Calculated properties

WMo3N4 (P-6m2); PET-OMAD-S (machine-learned potential); single-crystal elastic constant C44 222.7 GPa
MoSi8Ti2V (P4/mmm); PET-OMat-S (machine-learned potential); single-crystal elastic constant C44 157.8 GPa
InGa2Sb3 (P3m1); PET-OMAD-S (machine-learned potential); single-crystal elastic constant C44 19.63 GPa
Cd3Zn3TeS2Se3 (P31m); PET-OMat-S (machine-learned potential); single-crystal elastic constant C44 17.13 GPa; Poisson's ratio (Voigt–Reuss–Hill average) 0.324; polycrystalline P-wave velocity 3.876 km/s; transverse elastic wave velocity in the polycrystal 1.977 km/s; Debye temperature from elastic wave velocities 221.6 K
wurtzite InAs (P63mc); GFN1-xTB (tight binding); single-crystal elastic constant C44 11.25 GPa; Poisson's ratio (Voigt–Reuss–Hill average) 0.373; hardness (Vickers, empirical estimate) 2.213 GPa; polycrystalline P-wave velocity 3.599 km/s; transverse elastic wave velocity in the polycrystal 1.617 km/s; Debye temperature from elastic wave velocities 178.6 K [lab value: InAs (F-43m): Poisson's ratio = 0.3, Knoop hardness = 381 kgf/mm² (300 K), longitudinal speed of sound = 4.2 km/s, transverse speed of sound = 2.35 km/s; InAs (sphalerite, F-43m): Debye temperature = 249 K]
body-centered cubic Mo; optB88-vdW; single-crystal elastic constant C44 95.51 GPa [lab value: C44 = 110 GPa (bcc, single crystal, 298 K)]
Ba2BiNbO6 (Fm-3m); DFT (PBE); single-crystal elastic constant C44 37.22 GPa; Poisson's ratio (Voigt–Reuss–Hill average) 0.314; polycrystalline P-wave velocity 5.326 km/s; transverse elastic wave velocity in the polycrystal 2.773 km/s; Debye temperature from elastic wave velocities 364.6 K
Ga2Pt (Fm-3m), at the lattice parameters of PtSn2; DFT (PBEsol); single-crystal elastic constant C44 14.77 GPa
Pd (Fm-3m); r2SCAN+rVV10; single-crystal elastic constant C44 68.47 GPa; Poisson's ratio (Voigt–Reuss–Hill average) 0.392; polycrystalline P-wave velocity 4.628 km/s; transverse elastic wave velocity in the polycrystal 1.950 km/s; Debye temperature from elastic wave velocities 267.9 K [lab value: C44 = 71.1 GPa (single crystal), Poisson's ratio = 0.39 (fcc), longitudinal speed of sound = 4.599 km/s (298 K, quasi-isotropic), transverse speed of sound = 1900 m/s (fcc), Debye temperature = 274 K (low-temperature value)]
C3HfNb4 (P63/mmc); PET-OMat-S (machine-learned potential); single-crystal elastic constant C44 44.23 GPa; Poisson's ratio (Voigt–Reuss–Hill average) 0.341; polycrystalline P-wave velocity 5.772 km/s; transverse elastic wave velocity in the polycrystal 2.834 km/s; Debye temperature from elastic wave velocities 393.9 K
Zn2Ga2O5 (P63/mmc); SevenNet-l3i5 (machine-learned potential); single-crystal elastic constant C44 45.16 GPa
Li (Im-3m); DFT (PBEsol); single-crystal elastic constant C44 10.71 GPa; Poisson's ratio (Voigt–Reuss–Hill average) 0.360 [lab value: C44 = 9.6 GPa (single crystal), Poisson's ratio = 0.36 (bcc)]